Computed values

Experimentally, GaCuO2 (R-3m) has a density of 6.034 g/cm³ (X-ray). When 2H delafossite GaCuO2 is calculated with PBE, the crystal density is 6.000 g cm⁻³, the average nearest-neighbor distance is 1.910 Å, the unit-cell edge length a is 3.022 Å, the length of lattice vector c is 11.57 Å and the mean distance between the gallium site and the 6 closest atoms is 2.021 Å.

When a sheet of ZrCl2 is calculated with PBEsol, the electron affinity (EA) is 3.93 eV.

When YbTiWO6 [P4mm, No. 99] (constrained to the YbSnWO6 lattice) is calculated with PBEsol (remark: 4f levels left out), the theoretical minimum direct band gap is 0.652 eV.

We ran PBE+D3(BJ) on a free-standing 2D crystal of ZnCl2 (+1% in-plane biaxial strain) and found that its electron affinity (EA) is 3.40 eV.

We ran r2SCAN on Zn2SSe [P3m1, No. 156] (under biaxial strain of -2.4% in the (0001) plane) and found that its hole effective mass (harmonic mean over directions) is 0.425 m0, its energy relative to the unstrained structure is 12.19 meV atom⁻¹ and its mean in-plane stress σ∥ (positive = tensile) is -3.825 GPa.

When IrNiCu [Fmm2, No. 42] is calculated with LDA, the theoretical E_gap is 0.00 eV.

When AlB5P6 [P-62m] (at 2 GPa) is calculated with GFN1-xTB (tight binding), the volume is 16.1 Å^3/atom.

When Pt4GeSi [C2/m] is calculated with MACE-MPA-0 (machine-learned potential), the arithmetic mean of the Voigt and Reuss shear moduli is 34.16 GPa, the Young's modulus (Voigt–Reuss–Hill average) is 95.58 GPa, the VRH Poisson's ratio is 0.399, the longitudinal acoustic velocity (polycrystalline average) is 3.631 km s⁻¹, the isotropic aggregate VS is 1.488 km s⁻¹ and the Debye temperature from elastic constants is 199.8 K.

In the lab, CdSe (F-43m) shows a = 6.05 Å (cubic, 300 K) and a density of 5.74 g/cm³ (zincblende, 300 K). When zinc-blende CdSe is calculated with PBE, the unit-cell edge length a is 6.198 Å, the crystal density is 5.339 g cm⁻³ and the average nearest-neighbor distance is 2.684 Å.

Experimentally, unstrained ZnS (β, F-43m) has a band gap of 3.54 eV (300 K). We ran HSE06@PBE on zinc-blende ZnS ([110] axis strained uniaxially by -0.8%) and found that its theoretical minimum direct band gap is 3.117 eV.

We ran PBEsol on WNb2 [P-3m1, No. 164] (under biaxial strain of -0.5% in the (0001) plane) and found that its volume is 16.7 Å^3/atom.

When CaSrTi2O6 [P4/mmm] is calculated with PBE (remark: doubtful), the hole effective mass (harmonic mean over directions) is 1.175 m0.

When Hf2NbO6 [P-3m1, No. 164] ([1-100] axis strained uniaxially by +1.5%) is calculated with PBEsol, the average Poisson strain is -0.569 %.

When Ge2HfZrO6 [P4/mmm] is calculated with PBEsol, the formation energy per atom is -2.12 eV/atom.

As measured, Sr2TiO4 (I4/mmm) has a volume of 13.58 Å³/atom (diffraction). When Ruddlesden-Popper Sr2TiO4 is calculated with LDA, the volume is 12.9 Å^3/atom.

We ran vdW-DF-cx on AgCuAu2Sn2 [Immm, No. 71] (under biaxial strain of +1% in the (010) plane) (remark: doubtful: it relaxed to a cell whose proportions differ from the given one's by over 8%) and found that its DOS within ~0.2 eV of EF is 0.326 states/eV per atom, its energy relative to the unstrained structure is 1.308 meV atom⁻¹ and its mean in-plane stress σ∥ (positive = tensile) is 1.083 GPa.